Simulation summary

PET-OMAD-S (machine-learned potential) predicts that PtPd2In (space group P4/mmm) has a C44 of 75.75 GPa, a Poisson's ratio (Voigt–Reuss–Hill average) of 0.357, a longitudinal wave speed c$_L$ in a polycrystal of 4.138 km s⁻¹, a transverse sound velocity v$_t$ of the polycrystalline aggregate of 1.954 km s⁻¹ and an elastic Debye temperature θ$_D$ of 261.3 K.
r2SCAN meta-GGA predicts that MgZn$_4$O$_5$ (space group C2/m) (remark: without LO-TO splitting) has a highest optical phonon frequency at Γ of 530 cm⁻¹.
HSE06 hybrid DFT gives MgZn$_4$S$_5$ (space group R3m) a CBM effective mass of 0.21 m_e.
DFT (PBEsol) gives LiMgP (space group R-3m) a hole effective mass (harmonic mean over directions) of 0.420 m_e, a G$_H$ of 38.86 GPa, an E$_{VRH}$ of 93.12 GPa, a C11 of 110.5 GPa and a C12 of 30.69 GPa.
In experiments on Be3N2 (Ia-3), the band gap is 3.8 eV (film, ellipsometry). DFT (PBEsol) predicts that Be3N2 (space group P63/mmc) has a calculated direct gap E$_g$,dir of 4.631 eV.
r2SCAN meta-GGA predicts that CdScS$_2$ (space group R-3m) has a calculated bandgap energy of 0.0 eV.
r2SCAN meta-GGA predicts that PrAgO (space group P4/nmm) has a calculated bandgap energy of 0.0 eV.
N12 predicts that MgMn$_2$Au$_2$Sn (space group Imm2) (remark: not the ground state; doubtful: it relaxed to a cell whose proportions differ from the given one's by over 8%) has a volume per atom of 18 Å³/atom.